First-principles data

r²SCAN predicts that Ga substituting for Al (next to 1 Ag, 6 Al and 5 Cu) in Ag3Cu2Al5 intermetallic (space group Cm) (1-in-15 replacement) has a unit-cell edge length a of 9.905 Å, a lattice constant b of 2.875 Å, a unit-cell edge length c of 10.75 Å, a ⟨d_NN⟩ (dopant site, 12-fold coordination) of 2.761 Å and a volumetric strain based on volume per atom of 0.082 %.

GGA-PBEsol predicts that Cs2KHSe2O8 (space group C2/m) has a formation energy of -1.34 eV per atom.

HSE predicts that Al substituting for Mg (site 1 of 2) in Mg2La intermetallic (space group P63/mmc) (1-in-24 replacement) has a substitution energy of -0.45 eV.

r²SCAN predicts that In4Al4As3Sb5 (space group Fmm2) has a unit-cell edge length a of 8.706 Å, a lattice constant b of 8.772 Å and a unit-cell edge length c of 24.75 Å.

r²SCAN predicts that NbV3Mo2Si2 (niobium vanadium molybdenum silicide) (space group Pmm2) has a mean atomic volume of 14.0 Å3/atom.

HISS predicts that Y21Se12Cl2 (space group P-1) (intermediate pair configuration) (remark: doubtful: it includes the strain energy of another functional's geometry) has a pairwise interaction energy ΔE_int (positive = repulsive) of 0.105 eV.

mBEEF gives Hg substituting for Al (next to 12 Al) in AgCu2Al4 intermetallic (space group R-3m) (1-in-16 replacement) a density of states N(E) averaged over approximately E_F ± 0.4 eV of 0.264 states/eV per atom.

HSE predicts that the (001) surface of Ni5Ga6 (space group Immm) (5.9 Å film) has a WF of 4.72 eV.

rMS-RPBEl gives Au substituting for Pd (site 2 of 5) in CaPd12Sn3 intermetallic (space group P4/mmm) (8.33% Au doping) a density of states N(E) averaged over approximately E_F ± 0.4 eV of 0.421 states/eV per atom.

HSE predicts that Rb4SSe (space group P4/mmm) has a theoretical bandgap energy of 2.76 eV.

GGA-PBEsol predicts that Au substituting for Al in gahnite (ZnAl2O4) (1-in-16 replacement) has a net magnetic moment of the simulation cell (spin only) of 2 Bohr magnetons and a maximum atom-resolved spin moment of 0.845 Bohr magnetons.

HSE gives Se substituting for Br (4-fold site) in RbCu2Br3 (rubidium copper bromide) (space group Cmcm) (1-in-12 replacement) a theoretical widest DOS gap near the Fermi level E_F of 1.937 eV, a theoretical gap between the highest occupied and lowest unoccupied levels of 1.064 eV, a net magnetic moment of the simulation cell (spin only) of 1 Bohr magnetons and a maximum atom-resolved spin moment of 0.218 Bohr magnetons.

vdW-DF-C09 gives the (11-20) surface of Ir2RhCo3 (space group P3m1) (5.3 Å film) a density of states N(E) averaged over approximately E_F ± 0.2 eV of 1.419 states/eV per atom, a spin polarisation of the electronic states near the Fermi level of -22.50 % and a maximum atom-resolved spin moment of 1.863 Bohr magnetons.

BEEF-vdW predicts that Au4In3Sn3 (space group P3m1) has a density of states N(E) averaged over approximately E_F ± 0.4 eV of 0.384 states/eV per atom.

PET-OMat-S (machine-learned potential) gives Ir2Zn2B (iridium zinc boride) (space group P4/mbm) a mean atomic volume of 13.7 Å3/atom. Experiment gives Ir2Zn2B (Cmcm) a volume of 12.73 Å³/atom (diffraction).

r²SCAN predicts that the (001) surface of ErSnGe (space group Cmcm) (4.0 Å film) has a density of states N(E) averaged over approximately E_F ± 0.2 eV of 0.896 states/eV per atom, a spin polarisation of the electronic states near the Fermi level of -77.57 % and a maximum atom-resolved spin moment of 2.666 Bohr magnetons.

r2SCAN+D3(BJ)-ATM gives a neutral O vacancy (6-fold site) in Ba2CuWO6 (space group I4/mmm) (30-atom cell) a net magnetic moment of the simulation cell (spin only) of 1 Bohr magnetons and a maximum atom-resolved spin moment of 0.384 Bohr magnetons.

r²SCAN predicts that Pb substituting for Na in Na2Ti6O13 (sodium titanium oxide) (space group C2/m) (1-in-4 replacement) has a unit-cell edge length a of 15.07 Å, a lattice constant b of 3.756 Å, a unit-cell edge length c of 9.228 Å, a ⟨d_NN⟩ (dopant site, 4-fold coordination) of 2.630 Å and a volumetric strain based on volume per atom of 0.832 %.

r2SCAN+SOC gives Y2PdAu3Ga4 intermetallic (space group P-4m2) a density of states N(E) averaged over approximately E_F ± 0.4 eV of 0.432 states/eV per atom.

HISS gives MgSc3S (magnesium scandium sulfide) (space group Pm-3m) a density of states N(E) averaged over approximately E_F ± 0.4 eV of 0.527 states/eV per atom, a Voigt–Reuss–Hill shear modulus of 55.07 GPa, an isotropic Young's modulus in the Voigt–Reuss–Hill (VRH) scheme of 132.9 GPa, an elastic stiffness coefficient c11 of 182.2 GPa, an elastic stiffness coefficient c12 of 22.17 GPa and an elastic stiffness coefficient c44 of 42.70 GPa.

GGA-PBEsol predicts that chalcopyrite CdSiSb2 (remark: doubtful: the gap is so narrow that the bands may be inverted) has a conduction-band effective mass of 0.02 m0.

SevenNet-0 (machine-learned potential) predicts that Sb substituting for Te (next to 3 Cd and 1 Mg) in Mg3Cd3S4Te2 (space group P3m1) (1-in-8 replacement) has a substitution energy of 1.02 eV.

r²SCAN gives Ta2W4PS9Se2 (space group P1) (close pair) (remark: doubtful: it includes the strain energy of another functional's geometry) a pairwise interaction energy ΔE_int (positive = repulsive) of -0.977 eV.

r²SCAN gives a neutral Zr-on-Ti antisite in ZrTi2PdO (space group I4/mcm) (30-atom cell) a density of states N(E) averaged over approximately E_F ± 0.4 eV of 0.748 states/eV per atom.